Simulation summary

AlB₅N₆ (Amm2, no. 38), under 1 GPa pressure by rev-vdW-DF2 → average volume per atom 9.3 A^3/atom
SrAlSn (P-6m2) by PET-OMat-S (machine-learned potential) → average volume per atom 29.9 A^3/atom
Hf₂ZrMoSi₄ (Pmmm, no. 47) by PBE → average volume per atom 16.9 A^3/atom
BN (Fmm2, no. 42), (010) biaxial strain, ε = +1.5% by GFN1-xTB (tight binding) → average volume per atom 9.5 A^3/atom [experiment: unstrained BN (F-43m): volume 5.91 Å³/atom (diffraction)]
Tl2SnSe3 (P-1) by PET-OMAD-S (machine-learned potential) → average volume per atom 29.3 A^3/atom [experiment: Tl2SnSe3 (Pnma): volume 29.10 Å³/atom (diffraction)]
NbWS4 (P-6m2) by PBE+D3(BJ) → average volume per atom 18.0 A^3/atom
WMo4S10 (Cm), +2% biaxial strain in the (100) plane by GFN1-xTB (tight binding) → average volume per atom 17.9 A^3/atom
InAlSb₂ (P4̄m2, no. 115), ε_[100] = +0.5%, uniaxial by PBEsol → average volume per atom 31.9 A^3/atom
TaC (P6₃mc, no. 186), P63mc (form 2) before relaxation by PET-OMAD-S (machine-learned potential) → average volume per atom 13.8 A^3/atom [experiment: TaC (Fm-3m): volume 11.04 Å³/atom (diffraction)]
fcc Ta by SevenNet-l3i5 (machine-learned potential) → average volume per atom 18.8 A^3/atom [experiment: Ta (P-421m): volume 18.34 Å³/atom (diffraction)]
AgCu₇O₄ (C2/m, no. 12) by PBE → average volume per atom 14.1 A^3/atom
tetragonal BaTiO₃ (P4mm, no. 99), ε_[100] = -2%, uniaxial by r2SCAN → average volume per atom 12.9 A^3/atom [experiment: unstrained BaTiO3 (P4mm): volume 12.81 Å³/atom (298 K, diffraction)]